Li3Tl in Fm-3m (at 3 GPa) was studied in PET-OMAD-S (machine-learned potential), where its volume equals 16.2 Å³ per atom. Measurements on Li3Tl (Fm-3m) at ambient pressure find a volume of 18.55 Å³/atom (diffraction).
Cu3Ti in Fm-3m was studied in WC, where its volume equals 12.4 Å³ per atom.
PtGeSi in F-43m was studied in r²SCAN, where its volume equals 16.9 Å³ per atom.
Sn2GeSi2 in R-3m (-1.6% biaxial strain in the (0001) plane) was studied in LDA, where its volume equals 25.0 Å³ per atom.
zinc aluminum selenide (ZnAl2Se4) in I-42m (under biaxial strain of -2% in the (110) plane) was studied in HSE, where its volume equals 23.4 Å³ per atom. As measured, unstrained ZnAl2Se4 (I-4) has a volume of 23.58 Å³/atom (diffraction).
CaVZnF6 in P312 (under biaxial strain of +3.6% in the (0001) plane) was studied in AM05, where its volume equals 13.6 Å³ per atom.
Within r²SCAN+SOC, Ta2NbAsP2 in Amm2 is found to have a volume of 16.4 Å³ per atom.
Hf2PtPd in Amm2 was studied in HSE, where its volume equals 18.6 Å³ per atom.
Within r²SCAN+D4, Sr2OI2 in Ibam (under biaxial strain of -1% in the (100) plane) is found to have a volume of 31.6 Å³ per atom. As measured, unstrained Sr2OI2 (Ibam) has a volume of 31.09 Å³/atom (173 K, diffraction).
Within PET-MAD-S 1.6 (machine-learned potential), NbTi2Mo in Fm-3m is found to have a volume of 16.6 Å³ per atom.
Within SOGGA, La2Co4B2SiGe in Amm2 is found to have a volume of 14.4 Å³ per atom.
Pb4CdTe5 in I4/mmm was studied in MACE-MPA-0 (machine-learned potential), where its volume equals 34.2 Å³ per atom.